Q: What does RPBE give for trigonal SnGeSi (P3m1)?
A: The theoretical energy band gap is 0.00 eV.

Task: estimate the LDA result for NaBiS2 (P4/mmm) (at 3 GPa).
Answer: theoretical energy band gap 0.00 eV
When NaBiS2 (alloy, Fm-3m) is measured, the band gap is 1.4 eV (nanostructure, optical absorption).

Q: What does GGA-PBEsol give for rhombohedral Hf₅CN₄ (R3̄m) (-1.6% biaxial strain in the (0001) plane)?
A: The theoretical energy band gap is 0.00 eV.

Task: estimate the HSE result for a two-dimensional (2D) nanosheet of TiSn₂S₃Se₃ (-1% uniaxial strain along a shortest lattice vector).
Answer: theoretical energy band gap 0.81 eV

Task: estimate the HSE06@PBE result for trigonal Ga₃PAs₂ (P3m1) (P3m1 order with 17% unlike pairs).
Answer: theoretical energy band gap 1.35 eV

Q: What does LDA give for orthorhombic Fe₃Co₃Pt₂ (Pmmm) (+0.75% uniaxial strain along [100])?
A: The theoretical energy band gap is 0.00 eV.

Q: What does GGA-PBE give for orthorhombic TiIrO₄ (Cmmm) (+0.5% uniaxial strain along [001])?
A: The theoretical energy band gap is 0.00 eV.

Task: estimate the LDA result for Co4N (P-43m).
Answer: theoretical energy band gap 0.00 eV

Task: estimate the r²SCAN result for Sc2InAl2N5 (C2/m).
Answer: theoretical energy band gap 1.88 eV

Q: What does HSE give for trigonal Sc₂InN₃ (P3̄m1) (+2.4% shear strain between [0001] and [1-100])?
A: The theoretical energy band gap is 1.51 eV.

Task: estimate the GGA-PBEsol result for monoclinic PtPdSi₂ (P2₁/m) (-1.2% uniaxial strain along [001]).
Answer: theoretical energy band gap 0.00 eV

Q: What does PBEsol0 give for tetragonal Pb₂TiSnO₆ (P4mm) (+2% uniaxial strain along [110], other dimensions held)?
A: The theoretical energy band gap is 2.81 eV.

Q: What does rev-vdW-DF2 give for NiPO3 (C2/m)?
A: The theoretical energy band gap is 0.92 eV.

Q: What does SCAN give for C15 CaPd₂ (Fd3̄m)?
A: The theoretical energy band gap is 0.00 eV.

Task: estimate the HSE result for cubic SnOS (P2₁3).
Answer: theoretical energy band gap 0.62 eV

Q: What does LDA give for trigonal ordered W₀.₇₅Mo₀.₂₅S₀.₅Se₁.₅ (P3m1) (-1.6% biaxial strain in the (0001) plane)?
A: The theoretical energy band gap is 0.65 eV.